First-principles data

Compound & Symmetry & System & Theory & Remark & Result & measured \\
\hline
Nb$_2$AgLiO$_6$ & #146 & - & DFT-PBE & - & electron effective mass 2.00 m_e & - \\
VNb & #65 & (010)-plane biaxial strain: +2.4% & DFT-PBE & - & lowest optical phonon at the zone centre (negative if imaginary) 153.9 cm⁻¹ & - \\
InGa3O6 & R3 & -1% biaxial strain in the (0001) plane & GFN1-xTB (tight binding) & - & volume 10.9 Å³/atom & - \\
Al$_2$TiN$_3$ & #63 & - & PET-MAD-S 1.6 (machine-learned potential) & - & volume 10.3 Å³/atom & - \\
Janus SnSSe & #156 & - & r²SCAN+D3(BJ) & - & computed band gap 1.04 eV & SnSSe (alloy, P-3m1): band gap = 1.59 eV (nanostructure, diffuse reflectance) \\
NiCu & Cmmm & - & DFT-PBE & doubtful: it includes the strain energy of another functional's geometry & energy relative to the P4/mmm structure 12.94 meV/atom & - \\
Al$_9$Co$_2$Eu & #191 & at 10 GPa & DFT-PBEsol & - & largest spin moment on one atom 6.708 μB & - \\
NbTa$_2$N$_3$ & #44 & uniaxial [001] strain of +2.4% & DFT-PBEsol & - & density of states within about 0.4 eV of the Fermi level 0.085 states/eV per atom; energy relative to the unstrained cell 10.37 meV/atom; uniaxial stress, positive in tension 13.11 GPa & - \\